First-principles data

r²SCAN predicts that CaAg2Se2 (P-3m1) has a heat of formation of -1.0 eV/atom.
HSE predicts that Zr3RuCd2 (No. 123) (with the lattice vectors of Ti3RuCd2) has a density of electronic states g(E) within roughly 0.2 eV on either side of the Fermi level of 0.462 states/eV per atom.
r²SCAN+rVV10 predicts that Hf2ZrSe4Te2 (No. 156) has a volume of 27 Å3/atom.
r²SCAN predicts that CoPd2Al3 (No. 123) has a density of electronic states g(E) within roughly 0.4 eV on either side of the Fermi level of 0.365 states/eV per atom, a spin polarization P close to the Fermi level of -2.74 % and a highest spin moment of any atom of 0.814 μB.
r²SCAN predicts that ScAg3As2O8 (No. 12) (uniaxial [010] strain of +2%) has a mean electronic dielectric constant ε∞ of 4.073 and a direction-averaged n(0) of 2.018.
PET-MAD-S 1.6 (machine-learned potential) gives calcium fluoride (No. 225) a volume of 14 Å3/atom. Experiment gives it a volume of 13.58 Å³/atom (diffraction).
vdW-DF-cx gives HfSnPt2Se8 (No. 10) (uniaxial [100] strain of +2.4%) a volume of 24 Å3/atom.
DFT-LDA predicts that ZnBiBr (No. 63) has a heat of formation of -0.5 eV/atom.